Ba₂FeRuO₆ (space group Fm3̄m, no. 225) by OFR2 -> magnetic moment 0.7 μB/atom
MoCo₄Pt (space group F4̄3m, no. 216) by r²SCAN (remark: doubtful) -> unit-cell parameter a 6.652 angstrom, density ρ 11.89 g/cc, average nearest-neighbour interatomic distance 2.482 angstrom, average bond length from Mo to its 16 closest atoms 2.788 angstrom
Sc₄SbAsS₂ (space group R3̄m, no. 166), superlattice with a 2 + 2 repeat by r²SCAN -> density ρ 4.530 g/cc, average nearest-neighbour interatomic distance 2.689 angstrom, unit-cell parameter a 3.833 angstrom, c 76.15 angstrom, average bond length from Sb to its 6 closest atoms 2.884 angstrom, average bond length from As to its 6 closest atoms 2.688 angstrom
HfZrTi₂Ge₈ (space group Pmm2, no. 25), superlattice with a 2 + 2 repeat by rMS-RPBEl (remark: doubtful: it includes the strain energy of another functional's geometry) -> heat of formation -0.5 eV/atom
Y6Ru4ZnCd (space group P4/mmm), 1 + 1 superlattice by PET-OMAD-S (machine-learned potential) -> heat of formation -0.3 eV/atom
Hf₄Cr₂ZnCd (space group Pmmm, no. 47), superlattice with a 1 + 1 repeat by HSE06 -> heat of formation 0.2 eV/atom
Mo₂CoNi (space group Pmm2, no. 25) by PET-OMat-S (machine-learned potential) -> cell volume per atom 13 Å³/atom
CrSCl, free-standing 2D crystal, two monolayers in the same orientation, chlorine above chromium by rVV10 -> magnetic moment 1.0 μB/atom
CrHfC₂ (space group I4₁/amd, no. 141) by PBEsol -> bulk modulus B 235 GPa
CrB-type VB (space group Cmcm, no. 63) by PET-OMat-S (machine-learned potential) -> cell volume per atom 9 Å³/atom [observed: volume 9.43 Å³/atom (diffraction)]
Ca₂LiCdGa₆ (space group P4̄m2, no. 115), superlattice with a 2 + 2 repeat by PET-MAD-S 1.6 (machine-learned potential) -> heat of formation -0.4 eV/atom
Pd₅Ru (space group Cmmm, no. 65) by LDA (VWN) -> D(E) averaged from about 0.4 eV below to about 0.4 eV above EF 1.579 states/eV per atom
HfTiI₅Br (space group Cm, no. 8), superlattice with a 1 + 1 repeat by rev-vdW-DF2 -> average bond length from Ti to its 7 closest atoms 2.843 angstrom, average bond length from Hf to its 7 closest atoms 2.868 angstrom
Co4Fe2AlGa (space group Pmmn), 2 + 2 superlattice by PBEsol -> bulk modulus B 213 GPa
CuNiO₂ (space group Pmmm, no. 47), superlattice with a 1 + 1 repeat by r²SCAN -> density ρ 6.255 g/cc, average nearest-neighbour interatomic distance 1.877 angstrom, unit-cell parameter a 2.750 angstrom, cell length b 2.956 angstrom, c 5.037 angstrom, average bond length from Cu to its 4 closest atoms 1.954 angstrom
Pt₂Cu₃Au₃ (space group P2/m, no. 10), superlattice with a 1 + 1 repeat by WC -> D(E) averaged from about 0.4 eV below to about 0.4 eV above EF 0.369 states/eV per atom